crystal; space group; experiment; theory; remark; maximum zone-center phonon frequency (no LO-TO splitting) [cm-1]
LaYAs2O8; #82; -; DFT-r2SCAN; without LO-TO splitting; 829
cubic perovskite BaRuO3; Pm-3m; BaRuO3 (9-layer polytype, R-3m): highest zone-centre phonon = 625 cm⁻¹ (single crystal, 300 K, Raman scattering); DFT-r2SCAN; without LO-TO splitting; 469
Cu5La5O13; #83; -; DFT-r2SCAN; "has imaginary modes; without LO-TO splitting"; 606
CaB12H12; #15; -; DFT-r2SCAN; without LO-TO splitting; 2648